DFT results

Formula	Symmetry	Case	Functional	Remark	Result	measured
α-NaVO3	-	-	DFT (PBE)	-	cell volume per atom 14.8 Å³/atom	NaVO3 (Cc): volume 13.74 Å³/atom (diffraction)
tetragonal Ag1 In1 Se2(100) surface	P4/nmm	d_slab = 3.9 Å	PBEsol+D3(BJ)	-	workfunction 4.21 eV	-
tetragonal Lu1 Os2 Si2(100) surface	I4/mmm	d_slab = 6.2 Å	DFT (PBE)	-	workfunction 4.21 eV	-
orthorhombic Cd3 Hg1 Se1 Te4 Zn1	C222	-	Stillinger-Weber (force field)	-	cell volume per atom 31.5 Å³/atom	-
L10 TiAl(110) surface	-	d_slab = 17.9 Å	DFT (PBE)	-	surface formation energy 1.65 J/m2	-
Li11Mg	P-6m2	Cd substituting for Li (site 4 of 6), 1 in 44	DFT (PBEsol)	-	substitution energy -0.61 eV	-
orthorhombic Nb2 O8 W1	Cmmm	-	DFT (PBE)	doubtful: the cell and its end members may not have kept one structure	mixing enthalpy with respect to Cmmm W3O8 and Cmmm Nb3O8 -143.0 meV/atom	-
trigonal C2 Ge1 Si2 Sn1	P3m1	Al(Si) (site 2 of 4), on 1 of 12 sublattice sites	optB88-vdW	-	electronic DOS in a window of about ±0.4 eV centered on the Fermi energy 0.131 states/eV per atom	-